Computed values

Hf$_{4}$Zn$_{3}$SnO$_{12}$ in Im$\bar{3}$, +1.6% uniaxial strain along [110] by PBEsol -> energy relative to the unstrained cell 1.819 meV/atom, uniaxial stress, positive in tension 3.282 GPa
AuCuFe2P2 in P-4m2 by PBE -> volume 13.9 Å³ per atom
rock-salt yttrium antimonide in Fm$\bar{3}$m, at 6 GPa by PBE+SOC -> density of states within about 0.2 eV of the Fermi level 0.157 states/eV per atom, mean Fermi velocity 7.651 10⁵ m/s
marcasite-type ruthenium diarsenide by PBEsol -> lattice constant a 5.432 Å, lattice constant b 6.171 Å, lattice constant c 2.966 Å, density 8.381 g/cm³, mean distance to the nearest neighbour 2.435 Å [expt.: a = 5.41, b = 6.17 Å (on the paper's own axes), density = 8.25 g/cm³ (anduoite (marcasite type))]
W$_{2}$TeS$_{6}$O$_{3}$ in Cmmm by PBEsol -> formation energy -0.46 eV per atom
B$_{4}$AlNP$_{4}$ in R3m by PBEsol+D3 (remark: doubtful: it includes the strain energy of another functional's geometry) -> formation energy -0.66 eV per atom
Pb$_{7}$S$_{5}$Te$_{2}$ in C2/m, +1.5% uniaxial strain along [010] by LDA -> calculated band gap 0.21 eV
orthorhombic platinum monogermanide, +2.25% biaxial strain in the (001) plane, other dimensions held by LDA -> density of states within about 0.2 eV of the Fermi level 0.259 states/eV per atom, energy relative to the unstrained cell 18.05 meV/atom, mean in-plane stress, positive in tension 7.858 GPa
ordered HgTe$_{0.25}$Se$_{0.25}$S$_{0.5}$ in Cm by revPBE -> volume 31.3 Å³ per atom
β-bismuth monoiodide in C2/m, +1.5% uniaxial strain along [100] by PBE+D3(BJ) -> longest distance from I to its first shell of neighbours 3.129 Å, mean transverse strain -0.499 %
Al$_{5}$Ni in C2/m, +3% biaxial strain in the (001) plane by r2SCAN -> volume 15.0 Å³ per atom
perovskite lanthanum titanium trioxide in Pnma, +1.5% biaxial strain in the (001) plane by LAK (remark: doubtful: the average over energy may be far from the value at the Fermi level itself, and can even change the other way) -> density of states within about 0.4 eV of the Fermi level 0.442 states/eV per atom
gallium-II in I$\bar{4}$3d, +1.6% uniaxial strain along [111] by PBEsol -> volume 17.9 Å³ per atom [expt.: unstrained Ga (Cmcm): volume = 18.68 Å³/atom (257 K, diffraction)]
alpha-quartz-type beryllium fluoride, +0.75% biaxial strain in the (0001) plane by MACE-MPA-0+D3(BJ) (machine-learned potential) (remark: without LO-TO splitting) -> highest zone-center phonon frequency 822 cm⁻¹
AlCuNiW in P4mm by WC -> density of states within about 0.2 eV of the Fermi level 0.531 states/eV per atom, mean Fermi velocity 4.365 10⁵ m/s
BaZnAsF in P4/nmm by r2SCAN -> formation energy -2.13 eV per atom
PdCoRu$_{2}$ in P4/mmm, on the lattice of Fe2CoPd by PW91 -> density of states within about 0.2 eV of the Fermi level 1.385 states/eV per atom, mean Fermi velocity 3.150 10⁵ m/s, spin polarisation near the Fermi level -17.98 %, largest spin moment on one atom 1.215 μB
NbGaC$_{2}$ in P6$_{3}$mc, -1.5% biaxial strain in the (11-20) plane by MACE-MPA-0 (machine-learned potential) (remark: doubtful: it relaxed to a cell whose proportions differ from the given one's by over 8%) -> lowest optical phonon at the zone centre (negative if imaginary) 73.59 cm⁻¹
ordered Hf$_{0.5}$Zr$_{0.5}$O$_{2}$ in P$\bar{4}$m2, +4.5% biaxial strain in the (001) plane by GW (G0W0@PBE) -> calculated smallest direct gap 4.925 eV
C (carbon), two-dimensional structure, +4% uniaxial strain in its plane, at right angles to a shortest lattice vector by LCBOP (force field) -> energy relative to the unstrained cell 38.22 meV/atom, uniaxial stress, positive in tension 11.40 N/m
wurtzite cadmium telluride in P6$_{3}$mc by GW (G0W0@PBE) -> calculated smallest direct gap 1.216 eV [expt.: CdTe (P63mc): band gap = 1.47 eV (film, UV-Vis absorption)]
CuZr in Cm, +3% biaxial strain in the (010) plane by PBEsol -> lattice constant a 6.628 Å, lattice constant b 7.910 Å, lattice constant c 5.460 Å, density 7.410 g/cm³, mean distance to the nearest neighbour 2.601 Å, shortest distance from Zr to its first shell of neighbours 2.681 Å [expt.: unstrained CuZr (amorphous, metallic glass): density = 7.33 g/cm³]
VHf$_{2}$N$_{3}$ in Immm, spins alternating (110) planes by r2SCAN -> net magnetic moment 0.00 μB per atom
Ni$_{6}$CoMn in P4/mmm by PBE -> density 8.643 g/cm³, mean distance to the nearest neighbour 2.482 Å, lattice constant a 5.014 Å, lattice constant c 3.561 Å, mean distance from the Co site to its 12 nearest neighbours 2.496 Å
SnCdS$_{2}$ in R3m, -1.5% uniaxial strain along [1-100] by r2SCAN+rVV10 -> hole mass (harmonic mean over directions) 0.502 m_e, energy relative to the unstrained cell 0.736 meV/atom, uniaxial stress, positive in tension -0.517 GPa
Ge5SiN8 in Pm by PBE (remark: doubtful) -> hole mass (harmonic mean over directions) 8.594 m_e
CuO (cupric oxide) in P4$_{2}$/mmc by SevenNet-0 (machine-learned potential) -> volume 11.1 Å³ per atom [expt.: CuO (C2/c): volume = 10.13 Å³/atom (diffraction)]
Heusler InAg$_{2}$Li by r2SCAN -> volume 17.7 Å³ per atom [expt.: volume = 17.72 Å³/atom (diffraction)]
HfSnMoSe$_{6}$ in P3m1 by rev-vdW-DF2 -> volume 23.7 Å³ per atom
rhombohedral BaTiO3 in R3m by PBE -> calculated smallest direct gap 2.694 eV [expt.: BaTiO3 (P4mm): smallest direct gap = 3.05 eV (298 K, optical absorption)]
MoCaSrO$_{4}$ in I4mm by PBE -> volume 13.8 Å³ per atom
Ta4Nb4As3P5 in Pm, +0.8% uniaxial strain along [100] by PET-MAD-S 1.6 (machine-learned potential) -> volume 16.5 Å³ per atom